First-principles data

Crystal & Symmetry & Case & experimental value & Functional & Remark & Result \\
\hline
SnSSe & P6$_3$mc, no. 186 & - & - & HSE06 & - & calculated direct band gap 1.810 eV \\
KGeP & P6$_3$mc, no. 186 & - & - & GW (G₀W₀@HSE06) & - & calculated direct band gap 1.961 eV \\
Ti$_2$Fe$_2$Rh$_2$AlGa & P-4m2, no. 115 & - & - & mTASK & - & calculated direct band gap 0.378 eV \\
C14H10 & P21 & - & - & r²SCANh & - & calculated direct band gap 3.557 eV \\
anatase TiO$_2$ & I4$_1$/amd, no. 141 & +2% equibiaxial strain in (001), other strain components zero & unstrained TiO2 (anatase, I41/amd): smallest direct gap 3.5 eV & GFN1-xTB (tight binding) & - & calculated direct band gap 1.755 eV \\
GaAlN2 & Cm & -0.75% biaxial strain in the (100) plane & - & HSE06@PBE & - & calculated direct band gap 4.396 eV \\
magnesium cadmium mercury selenide (Mg$_3$Cd$_2$HgSe$_6$) & P3m1, no. 156 & pressure: 8 GPa & - & SCAN & - & calculated direct band gap 1.358 eV \\
Li$_2$AgAsSeS$_3$ & Cm, no. 8 & biaxially strained by -1.2% in the (100) plane & - & PBEsol & - & calculated direct band gap 1.328 eV \\
HfSi$_2$O$_6$ & C222, no. 21 & pressure: 5 GPa & - & HSE06@PBE & - & calculated direct band gap 7.039 eV \\
C$_5$H$_4$F$_2$OS$_2$ & C2/c, no. 15 & +1.5% equibiaxial strain in (100), other strain components zero & - & LDA & - & calculated direct band gap 3.305 eV \\
magnesium zinc oxide (MgZnO$_2$) & C2/m, no. 12 & - & MgZnO2 (alloy, P63mc): band gap 4.5 eV (film) & PBEsol+D3(BJ) & - & calculated direct band gap 2.375 eV \\
KAgHgS2 & C2/m & -1.5% biaxial strain in the (010) plane & - & evGW@r²SCAN & - & calculated direct band gap 1.210 eV \\
YBiO4 & I41/amd & -1.6% biaxial strain in the (001) plane & - & LDA & - & calculated direct band gap 0.914 eV \\
ZnO2 & Pa-3 & +1.5% uniaxial strain along [111] & - & HSE06 & - & calculated direct band gap 4.548 eV; elastic strain energy 1.237 meV/atom; tension-positive uniaxial stress 2.998 GPa \\
LiAsO$_2$ & P4/nmm, no. 129 & - & - & PBEsol & - & calculated direct band gap 0.825 eV \\
Na2CN2 & C2/m & +1% biaxial strain in the (001) plane & - & HSE06 & doubtful: the differences between the cells may be largely numerical noise or rounding & calculated direct band gap 4.434 eV \\
W$_2$MoS$_5$Te & P3m1, no. 156 & - & - & vdW-DF-C09 & - & calculated direct band gap 0.985 eV \\
C$_5$H$_5$FIN & P2$_1$/m, no. 11 & - & - & HISS+SOC & - & calculated direct band gap 3.198 eV \\
lead tin telluride (Pb$_5$SnTe$_6$) & C2/m, no. 12 & - & - & r2SCAN & - & calculated direct band gap 0.788 eV \\
Al$_2$IBr & C2/m, no. 12 & - & - & HSE06+D3(BJ) & - & calculated direct band gap 1.343 eV \\
barium chromium oxide (BaCr$_2$O$_5$) & Pmmn, no. 59 & - & - & HISS & - & calculated direct band gap 3.916 eV; largest local spin magnetic moment μ$_{spin}$ 1.654 μB \\
TiZrO4 & C2/m & -1.5% uniaxial strain along [001] & unstrained TiZrO4 (alloy, Pbcn): band gap 3.65 eV (diffuse reflectance at room temperature) & v2-sregTM & - & calculated direct band gap 3.473 eV \\
RbMnSb & P4/nmm & - & - & GW (G₀W₀@HSE06) & - & calculated direct band gap 1.603 eV \\
Pb$_3$Cd$_2$S$_2$Te$_3$ & Cm, no. 8 & in the Pb$_3$Zn$_2$S$_2$Te$_3$ lattice & - & r2SCAN & - & calculated direct band gap 0.527 eV \\
lutetium bismuth aluminum oxide (LuBiAl$_2$O$_6$) & P4/mmm, no. 123 & - & - & r²SCAN0 & - & calculated direct band gap 5.697 eV \\
Bi$_7$SbS$_{12}$ & Pm, no. 6 & - & - & HSE06+D3(BJ) & - & calculated direct band gap 2.002 eV \\
CsRbSn2O3 & R-3m & +2.4% shear strain between [1-100] and [0001] & - & MS2 & - & calculated direct band gap 1.302 eV \\
Li4SiGeS6 & P1 & - & - & DD-PBE0 & - & calculated direct band gap 4.390 eV \\
chalcopyrite CuGaTe2 & I-42d & - & band gap 1.2 eV (chalcopyrite, 300 K) & evGW@r²SCAN & - & calculated direct band gap 1.181 eV \\
C4H20B4Cl2N2O6 & P-1 & at 2 GPa & - & HSE06+D3 & - & calculated direct band gap 5.368 eV \\
Rb2TeCl4I2 & I4/m & on the lattice of Cs2TeCl4I2 & - & sX-LDA & - & calculated direct band gap 2.253 eV \\
CdZn7O8 & P3m1 & - & - & SOGGA & - & calculated direct band gap 0.157 eV \\